First-principles data

IrCuZn₆ in #123 / DFT-r2SCAN / volume per atom: 13.4 Å3/atom
SrTeO₄ in #60 / DFT-r2SCAN / volume per atom: 15.4 Å3/atom; vs experiment: volume 15.40 Å³/atom (295 K, diffraction)
MgPdBi in #194 / r2SCAN+rVV10 / volume per atom: 20.8 Å3/atom
Ca2CuAl2Si3 in P3m1 / DFT-r2SCAN / volume per atom: 20.7 Å3/atom
BaBeO2 in R-3c / DFT-r2SCAN / volume per atom: 15.3 Å3/atom
LaGe₂ in #63 / DFT-r2SCAN / volume per atom: 25.0 Å3/atom
Th₃GeSi₄ in #38 / DFT-r2SCAN / volume per atom: 22.2 Å3/atom
Ba₇Ca₁₆GeBr₄₈ in #157 / r2SCAN0 / volume per atom: 36.2 Å3/atom